Calculated properties

We ran MACE-MPA-0 (machine-learned potential) on Zn4ZrBi2As2 (space group P4/mmm) and found that its average volume per atom is 23.5 Å^3/atom.
We ran r2SCAN meta-GGA on monoclinic Co3GeIrSi (space group Pm, #6) (remark: doubtful: it includes the strain energy of another functional's geometry) and found that its heat of formation is -0.19 eV atom⁻¹.
When trigonal Bi3GeSbTe7 (space group P3m1, #156) (-2.4% uniaxial strain along [11-20]) is calculated with rev-vdW-DF2, the mean lateral strain ε_lat is 0.780 %.
We ran GGA-PBEsol on FeO (space group Fm-3m) (started as R-3m) and found that its density is 6.221 g/cm3, its average nearest-neighbor distance is 2.124 Å, its unit-cell parameter a is 4.249 Å and its min. NN distance for Fe is 2.124 Å. In the lab, it shows a density of 5.7 g/cm³ (wüstite, NaCl type, iron-deficient Fe1-xO) and a = 4.31 Å (wüstite, rock-salt, non-stoichiometric, iron-deficient).
We ran r2SCAN meta-GGA on Y3Sb3V2O14 (space group C2) and found that its largest single-site spin moment (m_max) is 2.650 μ_B.
When orthorhombic NbO4Sb (space group Pna21, #33) (+1% biaxial strain in the (001) plane, other dimensions held) is calculated with r2SCAN meta-GGA (remark: without LO-TO splitting), the highest-frequency Γ mode without LO–TO splitting is 901 1/cm.
We ran MACE-MPA-0 (machine-learned potential) on CaMg4Zr (space group P-6m2) and found that its G_H is 18.78 GPa, its modulus of elasticity (Hill average) is 48.77 GPa, its second-order elastic constant C11 is 80.72 GPa, its second-order elastic constant C12 is 26.77 GPa, its second-order elastic constant C13 is 24.27 GPa and its second-order elastic constant C33 is 56.44 GPa.
When rock salt barium monotelluride is calculated with PET-OMat-S (machine-learned potential), the average volume per atom is 44.6 Å^3/atom. When BaTe (Fm-3m) is measured, the volume is 42.62 Å³/atom (diffraction).